Formula & Space group & System & Method & Remark & Formation enthalpy [eV atom⁻¹] & lab value \\
\hline
BaCaTi2O6 & P4mm & - & MACE-MPA-0 (machine-learned potential) & - & -3.23 & - \\
TiCo & R-3m & - & PET-OMat-S (machine-learned potential) & - & -0.08 & TiCo (Pm-3m): formation enthalpy = -82.6 kJ/mol, or -0.428 eV/atom (298 K, direct synthesis calorimetry) \\
AgAsF4 & Cmmm & - & PET-MAD-S 1.6 (machine-learned potential) & - & -1.69 & - \\
BaSrRuO4 & I4mm & - & LAK & doubtful: it includes the strain energy of another functional's geometry & -2.35 & - \\
ordered Hf0.5Zr0.5Se2 & Pc & - & DFT-r2SCAN & doubtful: it includes the strain energy of another functional's geometry & -1.43 & - \\
CoRuSi2 & P4/mmm & - & DFT-PBE & doubtful: it includes the strain energy of another functional's geometry & -0.47 & - \\
ordered Ga0.625Al0.375S & P3m1 & - & PBE+D3(BJ) & - & -0.80 & - \\
Sr2PbNbO6 & Fm-3m & - & DFT-PBEsol & - & -2.36 & - \\
ordered Sn0.5Si0.5O2 & C2 & - & DFT-PBE & doubtful: it includes the strain energy of another functional's geometry & -1.99 & - \\
Ti2CN & Pmmm & Pmmm ordered phase & MACE-MPA-0 (machine-learned potential) & - & -1.36 & - \\
Cd2GaTaP4 & Pmm2 & - & DFT-PBEsol & - & -0.07 & - \\
GaAl2PAs2 & P3m1 & - & DFT (LDA) & - & -0.47 & - \\